DFT results

- In2GaAlN4 (#156), neutral gallium-on-indium antisite (site 2 of 2), cell size N_atoms = 32: GGA-PBEsol avg. 1NN radial relaxation around the defect (+ outward, − inward) -0.145 Å, largest host-atom relaxation distance 0.165 Å
- BiSb3S2Te4 (#8): RPBE+D3 calculated largest eigenvalue gap in the neighborhood of the Fermi level 0.430 eV, calculated E_LUMO − E_HOMO 0.430 eV
- SiGe (#51): GGA-PBEsol heat of formation 0.02 eV per atom
- A15 niobium-germanium (#223), aluminum at the germanium position, 1 in every 8 substituted: GGA-PBEsol energy of substitution 0.61 eV
- Ca3GeO (#74), neutral oxygen vacancy defect, 30 atoms per supercell, pure elements as reference: MACE-MPA-0 (machine-learned potential) E_form 7.19 eV
- MnFe (#123), (110) facet, film 6.9 angstroms in thickness: GGA-PBE (remark: doubtful) DOS within ~0.2 eV of E_F 1.786 states/eV per atom
- YAl4GaN6 (#5): r²SCAN V/N 9.6 Å³ per atom
- ScInAlAs3 (#156), neutral arsenic self-interstitial, 24 atoms per supercell, pure elements as reference: PET-OMat-S (machine-learned potential) E_form 1.28 eV
- Cs2Mg2Br3I3 (#187), copper at the magnesium position, 1 in every 6 substituted: PET-OMat-S (machine-learned potential) energy of substitution 3.35 eV
- IrNiGe2 (#31): GGA-PBE DOS within ~0.4 eV of E_F 0.252 states/eV per atom
- barium-I: r²SCAN bulk modulus 8 GPa; vs expt.: bulk modulus = 9.3 GPa (quoted experiment)
- NaSbO2 (C2/c), neutral Sb vacancy, 32-atom cell, from the pure elements: LAK (remark: doubtful: it includes the strain energy of another functional's geometry) E_form 2.37 eV
- Bi2Sb4Se3Te6 (#12), sheet, 1-layer: r²SCAN average electron effective mass 0.12 mₑ
- TaNbN2 (#8): r²SCAN DOS within ~0.4 eV of E_F 0.068 states/eV per atom
- Na4ZnCdS4 (#23), (001) facet, film 5.4 angstroms in thickness: HSE06@PBE ionisation energy 5.58 eV
- Cd5ZnS5Se (#3), antimony at the sulfur position (site 2 of 3), 1 in every 10 substituted: PBE+D3(BJ) (remark: doubtful) total spin moment m_s of the cell 0.333 Bohr magnetons, maximum spin magnetic moment on a single atom 0.203 Bohr magnetons